[GLLB-SC] SrPbPI [Pmm2, no. 25]: calculated minimum direct energy gap = 1.905 eV
[MACE-MPA-0 (machine-learned potential)] Pb₂SSe [C2/m, no. 12]: cell volume per atom = 28.7 Å3/atom
[MACE-MPA-0 (machine-learned potential)] Sr₂Pd₂Mg [C2/c, no. 15]: lowest ω_opt(Γ) (< 0 if imaginary) = 60.00 cm⁻¹
[PBE+D3(BJ)] purple plague (AuAl2) [Fm-3m], +1.6% uniaxial strain along [001]: density of states within about 0.2 eV of the Fermi energy = 0.302 states/eV per atom, Fermi-surface average of vF = 10.85 10⁵ m/s, strain energy per atom = 0.872 meV atom⁻¹, uniaxial stress σ (positive in tension) = 1.036 GPa
[CHGNet 0.3.0 (machine-learned potential)] α-caesium lead bromide, -2.4% axial strain in the [110] direction: strain energy per atom = 0.409 meV atom⁻¹, uniaxial stress σ (positive in tension) = -0.108 GPa
[PW91] PbSi₂Ge₃ [I4̄m2, no. 119], ordered I4̄m2 structure: calculated band-gap energy = 0.00 eV
[PBE] BaSrFeBiSe₆ [F4̄3m, no. 216]: density of states within about 0.2 eV of the Fermi energy = 0.887 states/eV per atom, degree of spin polarisation around EF = -18.25 %, largest atomic spin magnetic moment = 2.687 μ_B
[HSEsol] CdI2-type platinum(IV) selenide: calculated band-gap energy = 0.00 eV [observed: PtSe2 (1T, P-3m1): band gap 0.62 eV (film, bilayer, scanning tunneling spectroscopy)]
[PBE] Hf₂Ta₃C₅ [R3̄m, no. 166], under 1.5 GPa: relative volume change = -0.513 %
[PBE] NaScFe2O4 [P4/mmm]: net magnetic moment μ = 0.74 μB per atom
[MACE-MPA-0 (machine-learned potential)] HfWO5 [Pm], +4.5% biaxial strain in the (100) plane: strain energy per atom = 62.11 meV atom⁻¹, average in-plane stress (σxx + σyy)/2 (tensile > 0) = 14.83 GPa
[PET-OMat-S (machine-learned potential)] Li2CaSiO4 [P3121], +2.4% uniaxial strain along [0001], other dimensions held: strain energy per atom = 3.689 meV atom⁻¹, uniaxial stress σ (positive in tension) = 4.374 GPa
[PET-OMAD-S (machine-learned potential)] Hf₂Ti₃SiCN₃ [Imm2, no. 44], under 4.5 GPa: cell volume per atom = 12.2 Å3/atom
[PBE] LaSbTe [P4/nmm, no. 129], +1.6% (110) biaxial strain: a-axis length = 4.447 Å, unit cell dimension c = 9.796 Å, theoretical density = 6.659 g cm⁻³, mean nearest-neighbour distance = 3.201 Å, distance from tellurium to the closest atom in its first coordination shell = 3.247 Å, maximum first-shell bond length around tellurium = 3.440 Å [observed: unstrained LaSbTe (P4/nmm): a = 4.44 Å]
[PBEsol] CoNi3Si4 [R3]: cell volume per atom = 11.0 Å3/atom
[PBE] GeSiO₄ [Cmmm, no. 65], +1.5% (001) biaxial strain: a-axis length = 6.236 Å, unit cell dimension b = 6.300 Å, unit cell dimension c = 2.786 Å, theoretical density = 4.997 g cm⁻³, mean nearest-neighbour distance = 1.839 Å, distance from oxygen to the closest atom in its first coordination shell = 1.811 Å
[WC] Na₂MnCoAs₂ [P4̄m2, no. 115], -1.6% (110) biaxial strain (remark: doubtful): net magnetic moment μ = 0.26 μB per atom
[PBE+D3] zinc-blende indium monoarsenide, -1% axial strain in the [001] direction: cell volume per atom = 28.7 Å3/atom [observed: unstrained InAs (F-43m): volume 27.79 Å³/atom (diffraction)]
[PBE] Ag₃Pt [Pm3̄m, no. 221], +2.25% (001) biaxial strain: Fermi-surface average of vF = 8.721 10⁵ m/s
[PBE] Ca2FeNiO6 [P4/mmm] (remark: doubtful: it includes the strain energy of another functional's geometry): ΔHf = -1.69 eV atom⁻¹
[PBEsol] InGaN₂ [P3m1, no. 156], -0.5% axial strain in the [0001] direction (remark: doubtful: the gap is so narrow that the bands may be inverted): conduction-band effective mass = 0.05 m_0
[LDA] Sr₂CuO₄ [I4/mmm, no. 139], -3% axial strain in the [001] direction: cell volume per atom = 12.2 Å3/atom
[PBE] GaAl₂As₃ [Cmcm, no. 63]: density of states within about 0.4 eV of the Fermi energy = 0.369 states/eV per atom
[PBE] HfSiC₂ [R3m, no. 160], +0.75% (0001) biaxial strain: a-axis length = 3.335 Å, unit cell dimension c = 16.73 Å, theoretical density = 7.132 g cm⁻³, mean nearest-neighbour distance = 1.980 Å, distance from hafnium to the closest atom in its first coordination shell = 2.114 Å, maximum first-shell bond length around hafnium = 2.221 Å
[r2SCAN] SnSiS [P4/nmm, no. 129]: bulk modulus B = 42 GPa
[PBEsol] orthorhombic nickel monogermanide [Pnma, no. 62]: density of states within about 0.2 eV of the Fermi energy = 0.274 states/eV per atom
[PBEsol] TeI, sheet, +1.5% biaxial strain in its plane: mean nearest-neighbour distance = 2.889 Å, vertical height h between the lowest and highest atoms = 4.522 Å, distance from iodine to the closest atom in its first coordination shell = 2.773 Å, maximum first-shell bond length around iodine = 3.623 Å
[PBEsol] Ti₅CN₄ [I4/m, no. 87], +1.6% (001) biaxial strain: density of states within about 0.2 eV of the Fermi energy = 0.385 states/eV per atom, strain energy per atom = 9.150 meV atom⁻¹, average in-plane stress (σxx + σyy)/2 (tensile > 0) = 9.734 GPa
[HSE06] ilmenite-type MnGeO3 [R-3], -1.2% uniaxial strain along [0001]: calculated minimum direct energy gap = 3.594 eV, largest atomic spin magnetic moment = 4.565 μ_B [observed: unstrained MnGeO3 (R-3): ordered moment 4.6 μB (for Mn, 4.2 K, time-of-flight neutron powder diffraction)]
[PBE] ScCu2InO4 [P-3m1], -1% biaxial strain in the (0001) plane: strain energy per atom = 1.891 meV atom⁻¹, average in-plane stress (σxx + σyy)/2 (tensile > 0) = -2.012 GPa
[PBE] Cr₂PSb [P6̄m2, no. 187] (remark: not the ground state): cell volume per atom = 16.7 Å3/atom
[PBEsol] W₂Cr [P3̄m1, no. 164]: ΔHf = 0.46 eV atom⁻¹